First-principles data

PBE+D3(BJ) predicts that W2Mo2SSe7 in P3m1 has a lattice constant a of 3.263 Å, a lattice constant c of 25.35 Å, a density of 8.132 g/cm³ and a mean distance to the nearest neighbour of 2.511 Å.
GGA-PBEsol predicts that MnFeCo2 in P4mm (remark: doubtful) has a lattice constant a of 2.427 Å, a lattice constant c of 6.958 Å, a density of 9.265 g/cm³, a mean distance to the nearest neighbour of 2.427 Å, a shortest distance from Co to its first shell of neighbours of 2.427 Å and a longest distance from Co to its first shell of neighbours of 2.460 Å.
GGA-PBE gives Sm2V12AlSi11 in P-6m2 a lattice constant a of 5.182 Å and a lattice constant c of 16.76 Å.
r²SCAN gives Nb2WMo2 in R-3m (-2% biaxial strain in the (0001) plane) a lattice constant a of 4.450 Å, a lattice constant c of 14.29 Å, a density of 11.42 g/cm³, a mean distance to the nearest neighbour of 2.724 Å, a shortest distance from Mo to its first shell of neighbours of 2.712 Å and a longest distance from Mo to its first shell of neighbours of 2.878 Å.
GGA-PBE predicts that ZrCr3N4 in Cmmm (at 3 GPa) has a lattice constant a of 5.968 Å, a lattice constant b of 8.519 Å, a lattice constant c of 3.064 Å, a density of 6.465 g/cm³, a mean distance to the nearest neighbour of 2.095 Å and a shortest distance from N to its first shell of neighbours of 2.048 Å.
GGA-PBEsol gives MnSnTa2O8 in C2/m a lattice constant a of 8.794 Å, a lattice constant b of 5.936 Å, a lattice constant c of 6.612 Å, a density of 6.392 g/cm³, a mean distance to the nearest neighbour of 1.878 Å and a β of the conventional cell of 92.70 °. In the lab, MnSnTa2O8 (wodginite, C2/c) shows a density of 7.69 g/cm³ (single crystal, natural mineral).
GGA-PBEsol predicts that SrMnO3 in C2221 (-1.5% biaxial strain in the (001) plane) (remark: not the ground state) has a lattice constant a of 5.355 Å, a lattice constant b of 9.235 Å, a lattice constant c of 9.146 Å, a density of 5.597 g/cm³, a mean distance to the nearest neighbour of 1.988 Å and a shortest distance from O to its first shell of neighbours of 1.843 Å. When SrMnO3 (4-layer polytype, C2221) is measured, a = 5.444, b = 9.421, c = 9.063 Å (powder, 100 K, combined neutron and synchrotron X-ray Rietveld refinement, on the paper's own axes).
GGA-PBEsol gives MnFe2Co2 in Imm2 (-3% uniaxial strain along [100]) (remark: doubtful) a lattice constant a of 2.361 Å, a lattice constant b of 3.494 Å, a lattice constant c of 12.09 Å, a density of 9.472 g/cm³, a mean distance to the nearest neighbour of 2.361 Å and a shortest distance from Co to its first shell of neighbours of 2.361 Å.
GGA-PBEsol gives Sr2ZrTiO6 in P4/mmm (at 12 GPa) a lattice constant a of 5.552 Å, a lattice constant c of 3.959 Å, a density of 5.584 g/cm³, a mean distance to the nearest neighbour of 2.099 Å and a mean distance from the Zr site to its 6 nearest neighbours of 2.011 Å.
GGA-PBE gives InGaN2 in Cm (+3% uniaxial strain along [100]) a lattice constant a of 12.86 Å, a lattice constant b of 3.371 Å, a lattice constant c of 5.921 Å, a density of 6.293 g/cm³, a mean distance to the nearest neighbour of 2.031 Å and a shortest distance from In to its first shell of neighbours of 2.141 Å.
PBE+U predicts that Cs4Co3ZnF12 in C2 has a lattice constant a of 10.79 Å, a lattice constant b of 6.229 Å, a lattice constant c of 10.69 Å and a β of the conventional cell of 109.6 °.
GGA-PBE predicts that low quartz (silica) (+2% biaxial strain in the (0001) plane) has a lattice constant a of 5.130 Å, a lattice constant c of 5.495 Å, a density of 2.390 g/cm³, a mean distance to the nearest neighbour of 1.627 Å, a shortest distance from Si to its first shell of neighbours of 1.627 Å and a longest distance from Si to its first shell of neighbours of 1.628 Å. Measurements on unstrained SiO2 (α-quartz, P3121) find a = 4.91, c = 5.4 Å. Measurements on unstrained SiO2 (β-quartz (low-temperature, trigonal), P3121) find a density of 2.65 g/cm³ (298 K).
rev-vdW-DF2 predicts that PbCuO2 in P4/nmm (+0.8% biaxial strain in the (001) plane) has a lattice constant a of 3.893 Å, a lattice constant c of 8.475 Å, a density of 7.829 g/cm³, a mean distance to the nearest neighbour of 2.066 Å, a shortest distance from Pb to its first shell of neighbours of 2.325 Å and a longest distance from Pb to its first shell of neighbours of 2.325 Å.
GGA-PBE predicts that Cu4InAu3Sn4 in P4mm (+1.6% biaxial strain in the (001) plane) has a lattice constant a of 4.355 Å, a lattice constant c of 12.58 Å, a density of 9.983 g/cm³, a mean distance to the nearest neighbour of 2.733 Å, a shortest distance from Au to its first shell of neighbours of 2.697 Å and a longest distance from Au to its first shell of neighbours of 3.251 Å.
GGA-PBEsol gives Ba6AgIn in P-6m2 (at 0.5 GPa) a lattice constant a of 7.934 Å, a density of 5.395 g/cm³, a longest distance from In to its first shell of neighbours of 3.969 Å and a change in volume of -3.068 %.
r²SCAN gives Ba2Ni5Ge4 in C2/m (+0.8% biaxial strain in the (010) plane) a lattice constant a of 12.57 Å, a lattice constant b of 4.014 Å, a lattice constant c of 9.615 Å, a density of 6.692 g/cm³, a mean distance to the nearest neighbour of 2.509 Å and a shortest distance from Ba to its first shell of neighbours of 3.381 Å. In the lab, Ba2Ni5Ge4 (C2/m) shows a = 12.523, b = 4.056, c = 9.503 Å (on the paper's own axes).
GGA-PBE gives In4GaAl3N8 in Cm (+0.5% biaxial strain in the (001) plane) a lattice constant a of 22.68 Å, a lattice constant b of 3.364 Å, a lattice constant c of 5.830 Å, a density of 5.577 g/cm³, a mean distance to the nearest neighbour of 1.989 Å and a shortest distance from Ga to its first shell of neighbours of 1.983 Å.
GGA-PBEsol gives Cd2SSe in P3m1 (P3m1 order with 33% unlike pairs) a lattice constant a of 4.216 Å, a lattice constant c of 20.65 Å, a density of 5.264 g/cm³ and a mean distance to the nearest neighbour of 2.561 Å.
GGA-PBE gives orthorhombic tungsten diphosphide (-1% biaxial strain in the (100) plane) a lattice constant a of 3.210 Å, a lattice constant b of 11.10 Å, a lattice constant c of 4.952 Å, a density of 9.252 g/cm³, a mean distance to the nearest neighbour of 2.264 Å and a shortest distance from P to its first shell of neighbours of 2.155 Å. When WP2 (Cmc21) is measured, a = 3.168, b = 11.165, c = 4.975 Å (295 K, X-ray diffraction, on the paper's own axes). When unstrained WP2 (MoP2 type, Cmc21) is measured, the density is 9.17 g/cm³.
GGA-PBE predicts that MoCrB8 in C2/m has a lattice constant a of 7.464 Å, a lattice constant b of 2.912 Å, a lattice constant c of 7.441 Å, a density of 4.865 g/cm³, a mean distance to the nearest neighbour of 1.832 Å and a β of the conventional cell of 98.29 °.
GGA-PBE predicts that DyFe3Zn2 in P6/mmm has a lattice constant a of 8.747 Å and a lattice constant c of 4.175 Å.
PBE+D3(BJ) predicts that gray selenium (Se) (-0.5% biaxial strain in the (0001) plane) has a lattice constant a of 4.042 Å, a lattice constant c of 5.148 Å, a density of 5.402 g/cm³, a mean distance to the nearest neighbour of 2.447 Å, a shortest distance from Se to its first shell of neighbours of 2.447 Å and a longest distance from Se to its first shell of neighbours of 2.447 Å. In the lab, unstrained Se (P3121) shows a = 4.36, c = 4.95 Å (298 K, crystalline). In the lab, unstrained Se (hexagonal-rhombohedral (grey, metallic), P3121) shows a density of 4.82 g/cm³.
GGA-PBE predicts that SrHg2Si2 in Imm2 (-1.2% biaxial strain in the (001) plane) has a lattice constant a of 4.013 Å, a lattice constant b of 5.168 Å, a lattice constant c of 11.34 Å, a density of 7.695 g/cm³, a mean distance to the nearest neighbour of 2.709 Å and a shortest distance from Si to its first shell of neighbours of 2.444 Å.
GGA-PBE gives PbSiGe6 in Amm2 a lattice constant a of 4.148 Å, a lattice constant b of 8.331 Å, a lattice constant c of 11.84 Å, a density of 5.446 g/cm³, a mean distance to the nearest neighbour of 2.523 Å and a shortest distance from Si to its first shell of neighbours of 2.523 Å.
GGA-PBE gives In2GaAlO6 in Cm (-0.5% biaxial strain in the (100) plane) a lattice constant a of 12.68 Å, a lattice constant b of 3.222 Å, a lattice constant c of 5.999 Å, a density of 5.777 g/cm³, a mean distance to the nearest neighbour of 1.932 Å and a shortest distance from Ga to its first shell of neighbours of 1.953 Å.
GGA-PBEsol predicts that Cs2HgBiF6 in Fm-3m has a lattice constant a of 9.568 Å, a density of 5.986 g/cm³, a mean distance to the nearest neighbour of 2.500 Å, a shortest distance from Cs to its first shell of neighbours of 3.386 Å and a longest distance from Cs to its first shell of neighbours of 3.386 Å.
GGA-PBE predicts that TiWO5 in Amm2 (-4.5% biaxial strain in the (100) plane) has a lattice constant a of 3.810 Å, a lattice constant b of 3.653 Å, a lattice constant c of 12.27 Å, a density of 6.064 g/cm³, a mean distance to the nearest neighbour of 1.851 Å and a shortest distance from W to its first shell of neighbours of 1.775 Å.
PBE+D3(BJ) gives ordered InSe0.75S0.25 in P3m1 (+2% biaxial strain in the (0001) plane) a lattice constant a of 4.066 Å, a lattice constant c of 16.14 Å, a density of 5.233 g/cm³, a mean distance to the nearest neighbour of 2.642 Å, a shortest distance from Se to its first shell of neighbours of 2.662 Å and a longest distance from Se to its first shell of neighbours of 2.665 Å.
GGA-PBEsol gives MgSiO3 (magnesium metasilicate) in R3c a lattice constant a of 4.846 Å, a lattice constant c of 12.42 Å, a density of 3.960 g/cm³ and a mean distance to the nearest neighbour of 1.811 Å. Experimentally, MgSiO3 (enstatite, Pbca) has a density of 3.19 g/cm³ (initial density before shock).
GGA-PBEsol gives ordered Ge0.2Si0.8 in R3m (+0.75% biaxial strain in the (0001) plane) a lattice constant a of 3.902 Å, a lattice constant c of 47.24 Å, a density of 2.959 g/cm³, a mean distance to the nearest neighbour of 2.365 Å, a shortest distance from Si to its first shell of neighbours of 2.349 Å and a longest distance from Si to its first shell of neighbours of 2.402 Å.
PBE+D3(BJ) predicts that InGaSSe in P-6m2 (-2% biaxial strain in the (0001) plane) has a lattice constant a of 3.729 Å, a lattice constant c of 16.21 Å, a density of 5.028 g/cm³, a mean distance to the nearest neighbour of 2.491 Å, a shortest distance from In to its first shell of neighbours of 2.599 Å and a longest distance from In to its first shell of neighbours of 2.773 Å.
GGA-PBE gives SrCaAl2O6 in P4/mmm a lattice constant a of 5.370 Å, a lattice constant c of 3.790 Å, a density of 4.219 g/cm³, a mean distance to the nearest neighbour of 2.052 Å, a shortest distance from Ca to its first shell of neighbours of 2.663 Å and a longest distance from Ca to its first shell of neighbours of 2.685 Å.